First-principles data

[GGA-PBEsol] HfZrS4 (space group I-4m2) (remark: doubtful): c-axis lattice parameter = 10.85 Å
[HSE06@PBE] CdZnTe2 (space group R3m): calculated minimum direct energy gap = 1.338 eV
[GGA-PBE] Ti2NbVSi8 (space group C222): calculated energy band gap = 0.00 eV
[GW (G0W0@PBE)] cubic GeTe (space group Fm-3m): calculated energy band gap = 0.31 eV [observed: GeTe (distorted rock salt, R3m): band gap = 0.6 eV]
[GGA-PBEsol] HfGe5N8 (space group I-4) (remark: doubtful): reciprocal of the direction-averaged inverse hole effective mass = 1.043 m₀
[r²SCAN] KSrNbPO6 (space group F-43m): volume per atom = 10.9 Å3/atom
[r²SCAN] Ti3IrSi4 (space group Pm), uniaxial strain ε = -2.25% along [100]: maximum first-shell bond length around silicon = 2.699 Å, mean strain normal to the load axis = 0.748 %
[GGA-PBEsol] Cr4S3Se3 (space group R3): calculated minimum direct energy gap = 0.241 eV
[GGA-PBEsol] Ni2AgSn (space group Fm-3m), +2.4% biaxial strain parallel to (110): volume per atom = 14.5 Å3/atom
[GGA-PBE] NiO (space group R-3m): volume per atom = 9.2 Å3/atom [observed: NiO (Fm-3m): volume = 9.12 Å³/atom (diffraction)]
[HSE06@PBE] cubic barium yttrium tantalate, +2% strain along the [110] axis, no transverse cell relaxation: calculated energy band gap = 5.05 eV [observed: unstrained Ba2YTaO6 (Fm-3m): band gap = 4.6 eV (powder, diffuse reflectance)]
[r²SCAN] Fe2SSe, sheet (remark: doubtful: the k-mesh, or the interpolation on it, may be too coarse): work function φ = 4.59 eV
[GGA-PBEsol] GeO2 (germanium dioxide) (space group Pccn): volume per atom = 16.4 Å3/atom [observed: GeO2 (P42/mnm): volume = 9.21 Å³/atom (diffraction)]
[WC] NbZr2O6 (space group P-3m1), +3.6% biaxial strain in the (0001) plane, other dimensions held: calculated energy band gap = 0.00 eV
[PET-OMAD-S (machine-learned potential)] Pd7Ga3 (space group C2/m), -3% (001) biaxial strain, out-of-plane dimension fixed: elastic strain energy = 34.96 meV atom⁻¹, mean in-plane stress (negative in compression) = -14.22 GPa
[TPSS] FeCoB2 (space group Pmc2_1): electronic density of states near the Fermi level (within about 0.2 eV) = 0.442 states/eV per atom, spin polarization ratio near the Fermi energy = -58.72 %, maximum site-projected spin moment = 1.196 Bohr magnetons
[GGA-PBEsol] LaTa3O9 (space group C2/m) (remark: doubtful): average electron effective mass = 0.46 m₀
[r²SCAN] Cd4SeTe3 (space group Cm), -2.4% biaxial strain in the (100) plane: average electron effective mass = 0.10 m₀
[GGA-PBEsol] WTeO6 (space group P4cc) (remark: doubtful: the gap is so narrow that the bands may be inverted): reciprocal of the direction-averaged inverse hole effective mass = 1.656 m₀
[GGA-PBE] Ti4H5 (space group P-42m), -3% biaxial strain parallel to (001): electronic density of states near the Fermi level (within about 0.2 eV) = 0.566 states/eV per atom, elastic strain energy = 6.947 meV atom⁻¹, mean in-plane stress (negative in compression) = -4.542 GPa
[GGA-PBEsol] WMoCSi (space group P3m1): volume per atom = 12.4 Å3/atom
[PBE+D3(BJ)] LiW3S6 (space group P-3m1): calculated energy band gap = 0.00 eV
[HSE] BaMnO3 (barium manganite) (space group R3m): calculated energy band gap = 3.33 eV
[GGA-PBEsol] HgZn3O4 (space group P3m1) (remark: doubtful: it includes the strain energy of another functional's geometry): formation energy = -1.11 eV atom⁻¹
[GGA-PBEsol] zinc-blende hafnium carbide, 8 GPa: volume per atom = 14.9 Å3/atom
[MACE-MPA-0 (machine-learned potential)] SrMnOsO4 (space group I4mm) (remark: without LO-TO splitting): highest optical phonon frequency at Γ = 814 cm⁻¹
[PBE+D3(BJ)] ZnCd3Te4 (space group P-43m) (remark: without LO-TO splitting): highest optical phonon frequency at Γ = 167 cm⁻¹
[DFT-LDA] Ta2NbCN2 (space group Pm), on the lattice of Ta2VCN2: calculated energy band gap = 0.00 eV
[GGA-PBEsol] HfZrN2 (space group P-6m2), -1.2% biaxial strain parallel to (0001): lattice parameter a = 3.104 Å, c-axis lattice parameter = 5.446 Å, calculated density = 10.88 g/cm³, average nearest-neighbor distance ⟨dNN⟩ = 2.244 Å, minimum distance from Hf to its nearest neighbors = 2.237 Å, maximum first-shell bond length around hafnium = 2.237 Å
[GGA-PBE] LiZrNbAg (space group Pmm2), +1% biaxial strain parallel to (100): maximum first-shell bond length around lithium = 3.265 Å, strain perpendicular to the (100) plane = -0.596 %
[rev-vdW-DF2] WMoS2Se2 (space group P3m1): K0 = 55 GPa
[AM05] rock-salt zirconium nitride, +2.4% biaxial strain parallel to (001): electronic density of states near the Fermi level (within about 0.2 eV) = 0.338 states/eV per atom, mean Fermi velocity ⟨vF⟩ = 9.887 10⁵ m/s, elastic strain energy = 25.10 meV atom⁻¹, mean in-plane stress (negative in compression) = 13.50 GPa